DFT results

Li2FeSiO4 (Pmn21) | PBE+U | V/N 10.7 Å³/atom; vs observed: volume 10.44 Å³/atom (diffraction)
Y2Co3P4 (Ibam) | PBE | maximum site-projected spin moment 0.520 μ_B
Be<sub>2</sub>GeLiSi (P4/nmm) | PET-OMAD-S (machine-learned potential) | formation energy 0.01 eV atom⁻¹
WMoO6 (Pm), -1% biaxial strain in the (001) plane | PBE0@PBE | calculated minimum vertical band gap 4.391 eV
In5GaNAs5 (Cm), -1.5% uniaxial strain along [001] | PET-OMat-S (machine-learned potential) | E<sub>strained</sub> − E<sub>unstrained</sub> 1.013 meV per atom | tension-positive uniaxial stress -0.824 GPa
OPb, nanosheet, ε<sub>biax</sub> = +3% in plane | r²SCAN+rVV10+SOC | conduction band minimum below the vacuum level 2.16 eV
B<sub>4</sub>NP<sub>3</sub> (Pmm2), in the unit cell of B<sub>4</sub>NAs<sub>3</sub> | PBE | calculated minimum vertical band gap 0.925 eV
HgSTeZn (P3m1), at 1.5 GPa | SevenNet-0 (machine-learned potential) | lowest optical phonon frequency at Γ (imaginary shown as negative) 27.73 cm^-1
NaCl-type BaS | PBE | theoretical density 4.239 g/cm^3 | mean NN distance 3.213 angstrom | a-axis length 6.426 angstrom | average nearest-neighbor distance at the 6-coordinate S site 3.213 angstrom; vs observed: density 4.25 g/cm³ (cubic, 298 K), a = 6.39 Å (rock salt)
Hf<sub>2</sub>S<sub>3</sub>Se<sub>4</sub>Sn<sub>2</sub>Te, nanosheet | PBE | conduction band minimum below the vacuum level 5.72 eV
N<sub>4</sub>PSc<sub>5</sub> (R-3m) | MACE-MPA-0 (machine-learned potential) | formation energy -1.79 eV atom⁻¹
CuO<sub>2</sub>Sn, nanosheet, uniaxial strain ε<sub>xx</sub> = -0.8%, x ∥ shortest lattice vector | PBE | E<sub>strained</sub> − E<sub>unstrained</sub> 0.417 meV per atom | σ<sub>2D</sub> (uniaxial, tensile positive) -0.455 N/m
Pd<sub>2</sub>Pt<sub>3</sub>RuSi<sub>3</sub> (Amm2) | PBEsol | density of electronic states g(E) within roughly 0.2 eV on either side of the Fermi level 0.450 states/eV per atom
O<sub>4</sub>TaV (Cmmm), alternating spin-up and spin-down (110) planes | PBE | maximum site-projected spin moment 1.723 μ_B | energy relative to the ferromagnetically initialized configuration 17.04 meV per V atom
chalcopyrite AgAlSe<sub>2</sub>, (110) biaxial strain, ε = +3% | PBE (remark: without LO-TO splitting) | maximum zone-center phonon frequency (no LO-TO splitting) 330 cm^-1
C<sub>2</sub>MoTa (R-3m) | LDA | theoretical density 12.08 g/cm^3 | mean NN distance 2.177 angstrom | a-axis length 3.086 angstrom | unit cell dimension c 15.04 angstrom | average nearest-neighbor distance at the 6-coordinate Mo site 2.175 angstrom
ordered Cd<sub>0.5</sub>Zn<sub>0.5</sub>O (Pmmm) | rev-vdW-DF2 | calculated band-gap energy 0.00 eV
Fe2Co2Ni3 (I4mm) | PBE | formation energy -0.01 eV atom⁻¹
Li2InSb (P4/mmm) | revPBE | density of electronic states g(E) within roughly 0.2 eV on either side of the Fermi level 0.284 states/eV per atom | Fermi velocity averaged over the Fermi surface 10.34 10⁵ m/s
I<sub>3</sub>Sb (P6<sub>3</sub>) | r²SCAN+D3(BJ) | electron band mass 0.49 m_e
MgHgSeTe (R3m), -4.5% uniaxial strain along [1-100] | PBEsol | E<sub>strained</sub> − E<sub>unstrained</sub> 7.693 meV per atom | tension-positive uniaxial stress -1.655 GPa
orthorhombic Ba<sub>2</sub>Cu<sub>3</sub>O<sub>7</sub>Sm, (001) biaxial strain, ε = +1.2% | PBEsol | distance from barium to the furthest atom in its first coordination sphere 2.956 angstrom | (001) out-of-plane strain -1.006 %
Ba<sub>2</sub>HfO<sub>6</sub>Pb (P4/mmm), uniaxial strain ∥ [001]: +2.4% | PBE | V/N 15.8 Å³/atom
AsCaCdI (Pmm2), in the unit cell of CaMgAsI | PBE | mean NN distance 2.745 angstrom | average nearest-neighbor distance at the 2-coordinate Cd site 2.544 angstrom